Computed values

Sc2YN3 (space group I4/mmm)
functional: DFT-r2SCAN
remark: doubtful: it includes the strain energy of another functional's geometry
formation energy from the elements: -2.08 eV per atom

rock salt indium mononitride (space group No. 225), +2.4% equibiaxial strain in (001)
functional: MACE-MPA-0 (machine-learned potential)
volume per atom: 13.3 Å3/atom
lab value: unstrained InN (P63mc): volume = 15.39 Å³/atom (diffraction)

hexagonal CdZnO2 (space group No. 187), constrained to the MgZnO2 lattice
functional: DFT-PBE
mean nearest-neighbor separation: 2.025 Å
average of the 5 shortest interatomic distances from the Cd site: 2.085 Å

zinc-blende ZnS (space group F-43m)
functional: DFT-PBE
bulk modulus B: 70 GPa
lab value: bulk modulus = 77.1 GPa

Sr2SnTiO6 (space group Amm2)
functional: SevenNet-l3i5 (machine-learned potential)
formation energy from the elements: -2.66 eV per atom

α-nickel sulphide, +2.4% equibiaxial strain in (0001)
functional: DFT-r2SCAN
lowest zone-centre optic mode frequency (negative when imaginary): 65.58 cm^-1

PdAg2Cu3Sn2 (space group Pm), -2.4% uniaxial strain along [100]
functional: DFT (LDA)
density of electronic states g(E) within roughly 0.2 eV on either side of the Fermi level: 0.304 states/eV per atom
axial stress under uniaxial loading (tensile positive): -2.470 GPa

rhombohedral PbHgSSe (space group No. 160)
functional: PW91
volume per atom: 32.3 Å3/atom

ScGa2AlN4 (space group P-42m), at 16 GPa
functional: DFT-PBE
calculated Eg: 3.00 eV

MnFePtPd9 (space group P3m1)
functional: optB88-vdW
remark: doubtful: it includes the strain energy of another functional's geometry
formation energy from the elements: -0.12 eV per atom

orthorhombic ZrTi2O (space group No. 65), under +3.6% shear between [001] and [100]
functional: PET-OMAD-S (machine-learned potential)
strain energy: 2.520 meV per atom
τ_shear: 1.051 GPa

wurtzite indium monoarsenide (space group No. 186)
functional: DFT-HSE06
calculated lowest direct bandgap: 0.541 eV
lab value: InAs (wurtzite, P63mc): band gap = 0.48 eV (nanostructure, 10 K, polarized photocurrent spectroscopy)

rhombohedral PbSc2NbO6 (space group No. 155)
functional: SevenNet-l3i5 (machine-learned potential)
volume per atom: 13.3 Å3/atom

SiGe (space group Pmma), +1.2% uniaxial strain along [001]
functional: DFT-PBE
strain energy: 0.996 meV per atom
axial stress under uniaxial loading (tensile positive): 1.268 GPa

cubic MnTe2 (manganese ditelluride) (space group No. 205), -1.5% equibiaxial strain in (110)
functional: LAK
magnetic moment: 1.16 μ_B/atom

PtSeTe, two-dimensional structure, -0.5% equibiaxial in-plane strain
functional: PBE+D3(BJ)
mean nearest-neighbor separation: 2.604 Å
thickness between the outermost atoms: 12.86 Å
shortest Pt nearest-neighbour distance: 2.581 Å
longest Pt–X distance (X = first-shell neighbor): 2.645 Å